Simulation summary

MACE-MPA-0 (machine-learned potential) predicts that tetragonal PbMgCa2Ge2 (P-4m2, No. 115) has an elastic constant C44 of 1.61 GPa.
revPBE+D3(BJ) predicts that orthorhombic GaInSTe (Pmn21, No. 31) (uniaxial strain ∥ [100]: +3%) has a mean electron effective mass of 0.24 m_e.
DFT-LDA predicts that monoclinic Al2ScYN4 (P2/m, No. 10) (-1% (001) biaxial strain) has a lattice constant a of 5.233 Å, a lattice constant b of 3.064 Å, a lattice constant c of 5.378 Å, a density of 4.982 g/cm³, a mean distance to the nearest neighbour of 2.115 Å and a shortest distance from N to its first shell of neighbours of 2.064 Å.
PBE+rVV10L gives 2H-SnS2 (P-3m1) (-2% uniaxial strain along [11-20]) an energy relative to the unstrained cell of 3.437 meV/atom and a uniaxial stress, positive in tension of -2.366 GPa.
DFT (PBEsol) predicts that K2NiF4-type MnRb2F4 (-0.75% (001) biaxial strain) has a strain normal to the (001) plane of 0.568 %.
optB88-vdW predicts that hexagonal NbSe2 (P63/mmc, No. 194) (at a pressure of 3 GPa) has a calculated band gap of 0.00 eV. Measurements on NbSe2 (P63/mmc) at ambient pressure find a band gap of 0 eV (a metal, no gap).
HSE06@PBE gives tetragonal PbAg2GeSe4 (I-4, No. 82) (uniaxial strain ∥ [110]: +2%) a calculated smallest direct gap of 1.613 eV.
GFN1-xTB (tight binding) gives InGaP2 (P3m1) (+1.6% biaxial strain in the (0001) plane) a lowest optical phonon at the zone centre (negative if imaginary) of 55.56 cm⁻¹.
DFT (PBE) gives elpasolite LaLiCs2Cl6 (Fm-3m, No. 225) (at a pressure of 2 GPa) a static dielectric constant of 9.3.
DFT (PBEsol) predicts that GeSi3 (P-4m2) (-1.5% biaxial strain in the (001) plane) has an energy relative to the unstrained cell of 4.828 meV/atom and a mean in-plane stress, positive in tension of -2.514 GPa.
PET-OMat-S (machine-learned potential) predicts that tetragonal Cd5STe4 (I4/mmm, No. 139) has a formation energy of -0.30 eV/atom.
rSCAN gives ilmenite-type SnCaO3 a volume of 13.4 Å³/atom. Experimentally, it has a volume of 13.29 Å³/atom (diffraction).
PET-OMat-S (machine-learned potential) predicts that trigonal Al3NiCoRu (P3m1, No. 156) has a formation energy of -0.65 eV/atom.
r2SCAN meta-GGA gives rock-salt AlAs (Fm-3m) a longitudinal speed of sound in a polycrystal of 5.631 km/s, a transverse speed of sound in a polycrystal of 3.033 km/s and an elastic Debye temperature of 383.4 K. Measurements on AlAs (F-43m) find a longitudinal speed of sound of 5.7 km/s (approximate, derived from GaAs/AlAs superlattice line frequencies with elastic model, along growth axis, Raman folded acoustic phonons). Measurements on AlAs (cubic, F-43m) find a Debye temperature of 417 K (300 K).
DFT (PBEsol) gives rhombohedral Al3TiO6 (R3, No. 146) a density of states within about 0.2 eV of the Fermi level of 0.474 states/eV per atom, a spin polarisation near the Fermi level of 100 % and a largest spin moment on one atom of 0.664 μB.
DFT (PBE) predicts that B2 TiCu (Pm-3m) (started as CsCl type) (remark: doubtful: it includes the strain energy of another functional's geometry) has an energy relative to the P3m1 structure of -138.6 meV/atom.